Computed values

Calculations on Y₂CoPtB [P4/mmm] with GGA-PBEsol yield a bulk modulus B_0 of 114 GPa.
With r²SCAN, we obtain for Pt₅Ge [C2/m] a mean atomic volume of 15.4 Å³/atom.
Calculations on Cs₃Li₃Bi₂ [R3̄m] with evGW@r²SCAN yield a calculated minimum vertical band gap of 2.176 eV.
Calculations on In₅AlP₃As₃ [P3m1] with PET-OMat-S (machine-learned potential) yield an elastic modulus C44 of 26.41 GPa, an isotropic Poisson ratio (VRH) of 0.272, a theoretical Vickers hardness (H_v, empirical model) of 4.497 GPa, a polycrystalline longitudinal sound velocity of 4.495 km s⁻¹, a polycrystalline transverse sound velocity of 2.514 km s⁻¹ and a θ_D from elastic constants of 277.8 K.
Calculations on Ga₅PSb₄ [R3m] with r²SCAN yield a mean atomic volume of 27.1 Å³/atom.
With rigid-ion Morse (force field), we obtain for delafossite copper(I) aluminate [R3̄m] (+1.5% biaxial strain in the (10-10) plane, other dimensions held) (remark: without LO-TO splitting) a highest-frequency Γ mode without LO–TO splitting of 883 cm-1. In the lab, unstrained CuAlO2 (delafossite, R-3m) shows a highest zone-centre phonon of 767 cm⁻¹ (powder, Raman spectroscopy).
With r²SCAN, we obtain for V4NbGe4 [I4/m] a ΔH_f of 0.06 eV per atom.
Calculations on ZnNb₂B₆ [P6/mmm] with r²SCAN yield a density of states N(E) averaged over approximately E_F ± 0.2 eV of 0.184 states/eV per atom.